DFT results

Experiment gives Lu2(CN2)3 (R-3c) a volume of 15.13 Å³/atom (293 K, diffraction). With HSE, we obtain for Lu2(CN2)3 (space group R-3c, #167) an atomic volume of 15.4 Å³ per atom.

Calculations on YCo2In (space group Pmma) with r²SCAN yield an atomic volume of 18.1 Å³ per atom.

With r²SCAN, we obtain for Zn3Al2Te6 (space group R3) a high-frequency relative permittivity of 7.29, a lowest zone-center optical phonon frequency of 45 cm⁻¹ and a top of the phonon spectrum at Γ with the LO–TO correction applied of 322 cm⁻¹.

Calculations on Ti5Si3C (space group P63/mcm) (pH: 7) with a Pourbaix diagram (r2SCAN, with tabulated energies of ions and oxides) yield a Pourbaix decomposition energy at pH 7 and 1.23 V of 7.74 eV atom⁻¹, a fraction of atoms, not counting oxygen and hydrogen, that pass into solution or the gas phase at pH 7 and a potential of 1.23 V of 44 % and a PBR based on oxygen-containing solid products (pH 7, 1.23 V) of 1.3.

Calculations on TiN with isotropic Eliashberg theory in r2SCAN yield an isotropic Eliashberg Tc (r2SCAN, SOC-corrected where applicable) of 11.6 K.

Calculations on KBaPSe4 (space group Pnma, #62) with Boltzmann equation in r2SCAN+rVV10 yield a r2SCAN BTE mode-averaged phonon linewidth normalized by frequency at room temperature of 15.16 %.

With r2SCAN+U, we obtain for Mg3Se4O10Cl2 (space group C2/m, #12) a total magnetic moment per atom of 0.00 μB/atom.

With r²SCAN, we obtain for Co7Ni (space group Fm-3m, #225) a largest atom-resolved magnetic moment of 1.99 μ_B, a net magnetization of 1.86 T, a magnitude of the spin polarisation P at the Fermi energy of 68 % and a FM stabilisation energy against the most favourable competing order of 117 meV per magnetic atom.

Calculations on olivine MgCoSiO4 with Boltzmann equation in r2SCAN+U yield a wave-like tunneling fraction of the lattice thermal conductivity at room temperature from the Boltzmann transport equation with r2SCAN+U of 7.04 % and an average phonon linewidth-to-frequency ratio at room temperature from the Boltzmann transport equation with r2SCAN+U of 1.63 %.

Calculations on YRh2Si (space group P6_3/mmc, #194) with GGA-PBEsol yield a volumetric mass density of 8.27 g/cm^3, an energy relative to competing phases of -13 meV per atom and an electronic density of states at the Fermi level N(EF) of 0.34 per eV per atom.

Calculations on Ni4H (space group Pm-3m, #221) with r²SCAN yield a shear modulus μ of 92 GPa and a Young's modulus E of 241 GPa.

With r²SCAN, we obtain for CdSn3Ta2O9 (space group Cm, #8) a calculated bandgap energy of 2.66 eV.